[LDA] InGa3N4 [P3m1], -0.5% biaxial strain in the (0001) plane: computed minimum vertical band gap = 0.569 eV; vs observed: In0.25Ga0.75N (alloy, wurtzite, P63mc): band gap 2.71 eV (film, spectroscopic ellipsometry)
[r2SCAN] Sn3Se4S2, free-standing 2D crystal, uniaxial strain of -2% in the sheet plane, transverse to the shortest primitive vector: in-plane transverse strain = 0.482 %